{"compound": "Y10Ge3Si3", "space_group": "P-62m", "system": "-2.25% [0001] uniaxial strain, lateral dimensions fixed", "method": "PBE", "remark": "doubtful: the average over energy may be far from the value at the Fermi level itself, and can even change the other way", "electronic density of states near the Fermi level (within about 0.4 eV) [states/eV per atom]": 0.659}
{"compound": "La2YAlO6", "space_group": "P-6m2", "method": "r²SCAN", "unit-cell parameter a [angstrom]": 3.811, "unit-cell edge length c [angstrom]": 12.06, "density [g cm⁻³]": 5.362, "average nearest-neighbor distance ⟨dNN⟩ [angstrom]": 2.111}
{"compound": "Tl12NFBr8", "space_group": "P4/m", "system": "applied [001]–[100] shear of +1.5%", "method": "HSE06@PBE", "computed band gap Eg [eV]": 1.68}
{"compound": "ScTaB4", "space_group": "Pmmm", "system": "-1.5% biaxial strain parallel to (001)", "method": "PBE", "electronic density of states near the Fermi level (within about 0.2 eV) [states/eV per atom]": 0.114, "E_strained − E_unstrained [meV atom⁻¹]": 8.688, "average in-plane stress (tensile positive) [GPa]": -9.960}
{"compound": "CdZnMo2O8", "space_group": "P2", "system": "+1.6% biaxial strain parallel to (100)", "method": "PBEsol", "E_strained − E_unstrained [meV atom⁻¹]": 2.812, "average in-plane stress (tensile positive) [GPa]": 2.955}
{"compound": "PbF2", "space_group": "Fm-3m", "system": "+1.2% biaxial strain in the (001) plane", "method": "vdW-DF", "electron band mass [m_e]": 0.66}
{"compound": "NbOsO4", "space_group": "Cmmm", "system": "-1% [100] uniaxial strain", "method": "r²SCAN", "remark": "doubtful", "unit-cell edge length c [angstrom]": 2.918}
{"compound": "Na2WO4", "space_group": "Fd-3m", "method": "PBE", "electron band mass [m_e]": 0.54}
{"compound": "TiGeSe4", "space_group": "P2/m", "system": "in the unit cell of TiSnSe4", "method": "rVV10", "density of states at the Fermi level [states/eV per atom]": 0.442}
{"compound": "W3Se4", "system": "sheet", "method": "HSE03", "remark": "doubtful: this k-mesh is coarse for a metal", "vacuum work function [eV]": 4.57}
{"compound": "MoReS2Se2", "space_group": "P-6m2", "method": "r2SCAN+D3(BJ)", "unit-cell parameter a [angstrom]": 3.292, "unit-cell edge length c [angstrom]": 12.43, "density [g cm⁻³]": 7.180, "average nearest-neighbor distance ⟨dNN⟩ [angstrom]": 2.455}
{"compound": "GaSb-I", "system": "-4.5% biaxial (111) strain at constant perpendicular cell length", "method": "CHGNet 0.3.0+D3(BJ) (machine-learned potential)", "remark": "without LO-TO splitting", "ω_max(Γ) [cm-1]": 173, "measured": "GaSb (F-43m): highest zone-centre phonon = 226 cm⁻¹ (by Raman scattering, on a bulk sample)"}
{"compound": "InGaBN3", "space_group": "P3m1", "method": "PET-OMAD-S (machine-learned potential)", "atomic volume [A^3/atom]": 10.8}
{"compound": "Pb2MgIrO6", "space_group": "Fm-3m", "method": "LDA", "atomic volume [A^3/atom]": 12.0}
{"compound": "Al2TeSe", "space_group": "R3m", "method": "PBE+D3(BJ)", "remark": "doubtful", "unit-cell edge length c [angstrom]": 24.93}
{"compound": "Sn2CO2", "space_group": "I-4m2", "system": "at a pressure of 6 GPa", "method": "PBEsol", "computed band gap Eg [eV]": 0.35}